Calculated properties

Ca2NiTe4O10Cl2 (P-1, #2), neutral missing O atom (site 5 of 5), periodic cell with 38 atoms; r2SCAN+rVV10; calculated widest gap near the Fermi level: 1.862 eV; calculated gap between filled and empty levels: 1.862 eV
Mg2STe (I-42d), neutral Mg vacancy, 32-atom cell; DSH; calculated widest gap near the Fermi level: 2.812 eV; calculated gap between filled and empty levels: 2.812 eV
SrCa2Te3 (P-3m1, #164), substitutional Sb impurity at the Te site (next to 3 Ca and 3 Sr), substituted fraction x = 1/12; r2SCAN (remark: doubtful: the moment doesn't fit the electron count, so bands are partly filled on this k-mesh); calculated widest gap near the Fermi level: 1.479 eV; calculated gap between filled and empty levels: 0.000 eV
Ga5Al3Sb8 (Amm2, #38), substitutional B impurity at the Al site (site 2 of 2), substituted fraction x = 1/6; PBEsol; calculated widest gap near the Fermi level: 0.207 eV; calculated gap between filled and empty levels: 0.207 eV
K2GeF6 (P-3m1, #164), neutral interstitial O, periodic cell with 27 atoms; LDA; calculated widest gap near the Fermi level: 3.540 eV; calculated gap between filled and empty levels: 3.540 eV
Zn4S3Te (Cm, #8); GW (G0W0@PBEsol); calculated widest gap near the Fermi level: 1.811 eV; calculated gap between filled and empty levels: 1.811 eV
MgSc2SnO6 (R3, #146), substitutional Zn impurity at the Mg site, substituted fraction x = 1/4; r2SCANh; calculated widest gap near the Fermi level: 5.212 eV; calculated gap between filled and empty levels: 5.212 eV
Ca2Mn2O2SSe (P1, #1), substitutional Al impurity at the Mn site (9-fold site), substituted fraction x = 1/8; HSE06; calculated widest gap near the Fermi level: 1.812 eV; calculated gap between filled and empty levels: 1.012 eV; net spin moment of the cell: 4 μB; largest spin moment on one atom: 4.160 μB
Ti2Fe3As2 (R3m, #160), neutral missing Fe atom (site 2 of 3), periodic cell with 28 atoms; HSE06; calculated widest gap near the Fermi level: 0.517 eV; calculated gap between filled and empty levels: 0.000 eV
Bi3SbSe3 (P21/m); HSE06; calculated widest gap near the Fermi level: 0.748 eV; calculated gap between filled and empty levels: 0.748 eV
B2S2O9, neutral missing B atom in a sheet, periodic cell with 52 atoms; HSE06; calculated widest gap near the Fermi level: 5.200 eV; calculated gap between filled and empty levels: 0.494 eV; net spin moment of the cell: 3 μB; largest spin moment on one atom: 0.856 μB
Y2SSeH2 (P-3m1), neutral Se-on-S antisite, 54-atom cell; DD-PBE0; calculated widest gap near the Fermi level: 2.735 eV; calculated gap between filled and empty levels: 2.735 eV
ZnTe; vdW-DF; calculated widest gap near the Fermi level: 1.340 eV; calculated gap between filled and empty levels: 1.340 eV; vs observed: band gap 2.2 eV (cubic, 298 K)
Pb2SeTe (P4/mmm, #123), substitutional P impurity at the Se site (site 1 of 2), substituted fraction x = 1/6; HSEsol; calculated widest gap near the Fermi level: 0.532 eV; calculated gap between filled and empty levels: 0.000 eV; vs observed: undoped PbSe0.5Te0.5 (alloy, Fm-3m): band gap 0.3 eV (300 K, optical gap)
MoIn2SbO8 (Cmmm), neutral O vacancy (next to 2 In and 1 Sb), 24-atom cell; HSE06 (remark: not the ground state; doubtful); calculated widest gap near the Fermi level: 1.066 eV
CaTiO3 (R-3); MS-B86bl; calculated widest gap near the Fermi level: 4.146 eV; calculated gap between filled and empty levels: 4.146 eV; vs observed: CaTiO3 (Pnma): band gap 3.62 eV
Sr2CaSnTe4 (P2/m), Al substituting for Sn, 1 in 4; HSE06; calculated widest gap near the Fermi level: 0.737 eV; calculated gap between filled and empty levels: 0.473 eV; net spin moment of the cell: 1 μB; largest spin moment on one atom: 0.369 μB
MnSe2O5 (C2/c, #15); LDA; calculated widest gap near the Fermi level: 1.606 eV; calculated gap between filled and empty levels: 1.606 eV
Mg2Al2S2Se3, free-standing 2D crystal; LDA; calculated widest gap near the Fermi level: 1.642 eV; calculated gap between filled and empty levels: 1.642 eV
m-LaNbO4, substitutional S impurity at the O site (site 2 of 2), substituted fraction x = 1/16; r2SCAN; calculated widest gap near the Fermi level: 3.116 eV; calculated gap between filled and empty levels: 3.116 eV; vs observed: undoped LaNbO4 (monoclinic fergusonite, C2/c): band gap 4.35 eV (powder, UV-vis diffuse reflectance)
Sr3Ga3Ge2TaO14 (P321, #150), substitutional Sn impurity at the Ga site, substituted fraction x = 1/6; r2SCAN+rVV10; calculated widest gap near the Fermi level: 3.744 eV; calculated gap between filled and empty levels: 0.000 eV
LaBi2AlO6 (R3, #146); DD-r2SCANH; calculated widest gap near the Fermi level: 4.387 eV; calculated gap between filled and empty levels: 4.387 eV
Ga2AsSb (Pmn2_1, #31); r2SCAN; calculated widest gap near the Fermi level: 0.333 eV; calculated gap between filled and empty levels: 0.333 eV; vs observed: GaAs0.5Sb0.5 (alloy, F-43m): band gap 0.81 eV
Sr2CaNAs (Imma, #74), substitutional Bi impurity at the As site, substituted fraction x = 1/8; LDA; calculated widest gap near the Fermi level: 0.238 eV; calculated gap between filled and empty levels: 0.238 eV
wurtzite-derived Mg2PN3, substitutional Sb impurity at the Mg site, 12.5% Sb doping; r2SCAN+D3(BJ)-ATM; calculated widest gap near the Fermi level: 0.910 eV; calculated gap between filled and empty levels: 0.910 eV; vs observed: undoped Mg2PN3 (Cmc21): band gap 5.0 eV (powder, diffuse reflectance)
Pb2ZrTiO6 (P4mm, #99); PBEsol+U; calculated widest gap near the Fermi level: 2.116 eV; calculated gap between filled and empty levels: 2.116 eV
SrH2O2 (Pnma, #62), substitutional Ba impurity at the Sr site, substituted fraction x = 1/8; HSE06; calculated widest gap near the Fermi level: 5.736 eV; calculated gap between filled and empty levels: 5.736 eV
BaRuO4F (C2/m, #12), substitutional N impurity at the O site (site 3 of 3), substituted fraction x = 1/16; HSE06 (remark: doubtful); calculated widest gap near the Fermi level: 1.526 eV
antiperovskite Ca3SnO; HSE12+SOC; calculated widest gap near the Fermi level: 0.408 eV; calculated gap between filled and empty levels: 0.408 eV
Ba2LaRuO6 (R-3, #148), substitutional As impurity at the O site, substituted fraction x = 1/18; HSE06 (remark: not the ground state; doubtful: the run may have ended in a false, metastable or unconverged electronic or spin state); calculated widest gap near the Fermi level: 0.278 eV; calculated gap between filled and empty levels: 0.000 eV
Ga2NP (Cm); HSE06; calculated widest gap near the Fermi level: 0.678 eV; calculated gap between filled and empty levels: 0.678 eV
antiferrodistortive SrTiO3; HSE06; calculated widest gap near the Fermi level: 3.350 eV; calculated gap between filled and empty levels: 3.350 eV; vs observed: band gap 3.26 eV (perovskite, single crystal, 3 K, optical absorption)